{"formula": "Sr2PdCuN", "sg": "P4/mmm", "xc": "HSE06 hybrid DFT", "enthalpy of formation [eV per atom]": -0.46}
{"formula": "LaGa2", "sg": "Fd-3m", "xc": "r²SCAN+SOC", "enthalpy of formation [eV per atom]": -0.64, "experiment": "LaGa2 (P6/mmm): formation enthalpy -208 kJ/mol (give or take 0.025, by direct synthesis calorimetry)"}